DFT results

SiHF$_2$* dissociation to SiF$_2$* and H* on C54-phase TiSi$_2$(131) with mixed Si/Ti termination (indexed with a < b < c) / rev-vdW-DF2 (remark: this method missed its lab check) / activation energy from the adsorbed reactant: 0.59 eV
3-atom Ta cluster on TiN(111) capped by 1 ML O occupying the N sites of the following layer, lowest-energy isomer identified, without surface reaction / RPBE (remark: the same calculation in r2SCAN+rVV10 missed its lab check; rests on an intact structure that is metastable against reacting with the surface; an idealized termination) / E$_b$/n relative to isolated adatoms (positive = attractive): -0.37 eV / ΔE for detaching one adatom to infinite separation on the surface: 0.78 eV / E/atom above the bulk metal: 2.56 eV / E$_b$ = (E$_{slab}$ + n E$_{atom}$ − E$_{cluster}$/slab)/n: 4.91 eV
gas-phase dissociative electron attachment e⁻ + C5Me5 → C9H12⁻ (SMILES CC1=C(C)C(C)=C(C)[C]1) + CH3, parent molecule: pentamethylcyclopentadienyl radical / B2GP-PLYP-D3(BJ)//ωB97X-D3(BJ) (remark: not checked against measurements) / 0 K thermochemical threshold energy: 3.06 eV
amorphous InGaZnO$_4$ with a low mass density of 5.24 g cm⁻³, Ga atom (with a share of the trapped electrons; neighbours O at 1.88, 1.91 and 1.93 Å; nearest metal Zn at 2.51 Å; 1.46 Å from the defect) at an O vacancy (charge 0; the missing O was bonded to 1 In, 1 Ga and 1 Zn; nearest metals Ga at 1.5 Å, Zn at 1.7 Å, In at 2.3 Å, Zn at 3.0 Å and Zn at 3.2 Å) / r²SCAN (remark: such values missed their lab check; a learned potential made the glass; the structure isn't a minimum in HSE06) / ⁷¹Ga quadrupole coupling C_Q (eQV_zz/h): 20.5 MHz / asymmetry η$_Q$ of the quadrupole coupling tensor: 0.47
α-Al2O3 in R-3c, interstitial H, net spin 1 μB at charge 0 and 0 μB at charge -1 / HISS (remark: one charge is never the lowest (negative U); such values missed their lab check) / Franck–Condon relaxation energy in charge state 0 after a vertical transition from charge state -1: 2.73 eV / Huang–Rhys factor on the q = 0 potential energy surface, starting from the q = -1 structure: 47 / effective vibrational quantum ħΩ at charge 0 along the generalized coordinate Q between charge states 0 and -1: 54 meV / Franck–Condon relaxation energy in charge state -1 after a vertical transition from charge state 0: 2.64 eV / Huang–Rhys factor on the q = -1 potential energy surface, starting from the q = 0 structure: 45 / effective vibrational quantum ħΩ at charge -1 along the generalized coordinate Q between charge states 0 and -1: 55 meV
Ge DB backed by three Ge atoms near the Ge(001)/Al$_2$O$_3$ interface, 0.7 Å into the Ge from interface 1, the upper (001) face of Ge against Al2O3, total charge 0, reaction: among the atoms of Ge• + HF, a step that breaks Ge-Ge and O-H and forms Ge-H and Ge-O / HSE (remark: one path at one site in one model; a more direct path may be much lower; not checked against measurements) / E$_a$,fwd: 1.84 eV / barrier height for the reverse reaction: 0.04 eV
gas-phase dissociative electron attachment e⁻ + (SiH2O)3 → H5O3Si3 (SMILES O1[SiH]O[SiH2]O[SiH2]1) + H⁻, parent molecule: cyclotrisiloxane / CCSD(T)//ωB97X-D3(BJ) (remark: not checked against measurements) / 0 K thermochemical threshold energy: 3.33 eV
MgSiO$_3$ glass, reaction Mg-O + H2O → Mg-OH + H-O of one molecule with one Mg-O bond, at one 1.91 Å bond chosen for a low-lying TS, where the attacked Mg has 5 O neighbors and the leaving O has 1 Si and 2 Mg, at 88° and 170° to the bond / r2SCAN+rVV10 (remark: this method missed its lab check on reaction energies; a learned potential made the glass; other bonds change too; the search is unsure in glasses with a metal; the attacked bond doesn't fully break) / reaction free energy (25 °C, 1 bar of each gas): -0.42 eV / reaction free energy (400 °C, 1 bar of each gas): 0.18 eV / reaction free energy (900 °C, 1 bar of each gas): 0.93 eV
the gas-phase dissociation SiF4(NHMe2) → SiF4 + HNMe2 / B2GP-PLYP-D3(BJ)//ωB97X-D3(BJ) (remark: not checked against measurements) / bond dissociation energy (BDE) at 0 K: 0.50 eV
diamond cubic Si, Au$_{\mathrm{Si}}$–N$_{\mathrm{Si}}$ center, q = -1, S = 1/2, approximate Cs symmetry / PBEsol on HSE06 geometries / total spin-up minus spin-down population of the Au atoms: 0.17 electrons / total spin-up minus spin-down population of the N atoms: 0.01 electrons / total spin-up minus spin-down population of the Si atoms: 0.82 electrons
Magnéli phase V5O9 in P-1 / optB88-vdW//rev-vdW-DF2 (remark: not checked against measurements; open d shells are described poorly without a U) / ΔH$_f$: -2.6 eV atom⁻¹ [measured: formation enthalpy -2.512 eV/atom (powder, 298.15 K, combustion calorimetry)]
gas-phase reaction Sn(dmamp)2 + NH3 → Sn(NH2)(dmamp) + Hdmamp, dmamp: 1-dimethylamino-2-methyl-2-propoxo / r2SCAN-D4//PBE0-D3(BJ) (remark: not checked against measurements) / ΔH$_{rxn}$ at 298 K: 82.6 kJ mol⁻¹
polar orthorhombic (Pca21) Hf$_{0.5}$Zr$_{0.5}$O$_2$ with Cr on 18.8% of the cation sites and compensating vacancies on 4.69% of the O sites, stress-free, Hf$_{13}$Zr$_{13}$Cr$_6$O$_{61}$ SQS supercell, one configuration / r2SCAN+rVV10 (remark: the cell is held, and may deform if free) / mean Z* of Cr: 3.35 e / mean Z* of Hf: 5.16 e / mean Z* of Zr: 5.31 e / mean Z* of O: -2.56 e
the gas-phase dissociation SiH2(OiPr) → SiH(OiPr) + H / r2SCAN-D4//ωB97X-D3(BJ) (remark: not checked against measurements) / bond dissociation energy (BDE) at 0 K: 2.54 eV
dissociation of adsorbed C$_2$H$_2$ into 2 adsorbed CH on Rh(111) at a Si precoverage of 15.9 nm⁻², simulation cell of 1.01 nm² in the surface plane / optB88-vdW//rev-vdW-DF2 (remark: not checked against measurements) / ΔE$_r$ (each adsorbed species calculated separately): -0.40 eV
wurtzite Al$_{0.67}$Sc$_{0.33}$N(0001) film sandwiched between Ir-terminated IrAl(001) electrodes under short-circuit conditions, 8 cation planes thick, ordered alloy with zigzag chains of the rarer cation, CsCl-type IrAl strained to fit the film, abrupt single-domain model, at the interface that the polarization points toward / r2SCAN+rVV10 (remark: not checked against measurements; the electrode is strained by up to 5.7%) / interfacial Sc–Ir contact density (Sc in the film, Ir in the electrode): 13.3 per nm² / min. contact length (film Sc to electrode Ir): 2.59 angstrom / mean contact distance between the film's scandium and the electrode's iridium atoms: 2.99 angstrom / interfacial Sc–Al contact density (Sc in the film, Al in the electrode): 1.2 per nm² / min. contact length (film Sc to electrode Al): 3.45 angstrom / mean contact distance between the film's scandium and the electrode's aluminum atoms: 3.45 angstrom
amorphous In-Zn oxide (In:Zn = 2:1), O atom (bonded to 3 In and 1 Zn; 3.98 Å from the defect) at interstitial H (charge -1; as a hydroxyl; nearest metals Zn at 2.2 Å, In at 2.6 Å, Zn at 2.9 Å, In at 3.1 Å and In at 3.1 Å) / LAK on r2SCAN geometries (remark: such values missed their lab check; a learned potential made the glass; the structure isn't a minimum in HSE06; it may ionize in a larger cell; metals trap two of the electrons, and in HSE06 such forms are almost never as stable as charge +1; includes a lasting rearrangement of the glass; the sign means little, as η is near 1) / C_Q (e²qQ/h) of ¹⁷O: 2.46 MHz
gas-phase electron-impact dissociative ionization e + IrHCl → IrCl⁺ + H + 2e / ωB97M-V//ωB97X-D3(BJ) (remark: not checked against measurements) / 0 K thermochemical threshold energy: 11.85 eV
gaseous BMe(NH2)2, name: diamino(methyl)borane / r2SCAN-D4//ωB97X-D3(BJ) (remark: this method's mean absolute error is over its lab check's limit) / vertical ionization energy: 8.86 eV
Si-H bond cleavage in SiH(SiH$_3$)$_2$-H (Si cluster model) by aqueous F⁻, 3 additional explicit water molecules, 1 M etchant, associative mechanism / ωB97M-V/SMD//B3LYP-D4 (remark: this method missed its lab check) / electronic energy ΔE of the prereaction complex referenced to the free reactants: -21.3 kJ mol⁻¹ / TS1 electronic energy relative to the free reactants (Si-F bond forms): 2.2 kJ mol⁻¹ / relative electronic energy of the adduct intermediate (separated reactants set to zero): -8.1 kJ mol⁻¹ / electronic energy at the second saddle point (breaking Si···H bond, transfer of H) with the separated reactants taken as zero: 64.3 kJ mol⁻¹ / E$_{el}$(product complex) − E$_{el}$(separated reactants): -48.1 kJ mol⁻¹
isolated neutral Co–Tl diatomic system, lowest state found, referenced to the free atoms / scalar-relativistic LDA (remark: not checked against measurements; lacks spin-orbit coupling, which matters here) / interaction potential at an internuclear distance of 1 Å: 178.8 eV / interaction potential at an internuclear distance of 1.1 Å: 114.7 eV / interaction potential at an internuclear distance of 1.2 Å: 73.57 eV / interaction potential at an internuclear distance of 1.3 Å: 46.11 eV / interaction potential at an internuclear distance of 1.4 Å: 28.59 eV / interaction potential at an internuclear distance of 1.5 Å: 17.42 eV
gas-phase reaction AlFCl2 → AlFCl + Cl / a collision-limit estimate on ωB97M-V//PBE0-D3(BJ) (remark: not checked against measurements) / maximum possible log10 k∞ at 200 °C, k∞ in s⁻¹: -37.0 / maximum possible log10 k∞ at 300 °C, k∞ in s⁻¹: -27.6 / maximum possible log10 k∞ at 400 °C, k∞ in s⁻¹: -21.0
Ga$_2$O$_3$ in the amorphous phase, O atom (bonded to 3 Ga; 3.81 Å from the defect) at an O vacancy (charge 0; the missing O was bonded to 3 Ga; nearest metals Ga at 1.5 Å, Ga at 1.6 Å, Ga at 2.5 Å, Ga at 3.3 Å and Ga at 3.3 Å) / LAK on r2SCAN geometries (remark: such values missed their lab check; a learned potential made the glass) / C_Q (e²qQ/h) of ¹⁷O: 5.74 MHz
polar orthorhombic (Pca21) ZrO$_2$ with Ca on 3.12% of the cation sites and compensating vacancies on 1.56% of the O sites, film constrained in plane to the (001) net of the polar phase, biaxially strained by +2%, own lowest-energy orientation, alloy modeled by one Zr$_{31}$CaO$_{63}$ SQS / DFT-LDA (remark: not checked against measurements) / shortest lattice parameter of the pseudocubic cell: 4.953 angstrom / b$_{pc}$ (a$_{pc}$ ≤ b$_{pc}$ ≤ c$_{pc}$): 5.120 angstrom / longest pseudocubic lattice parameter: 5.318 angstrom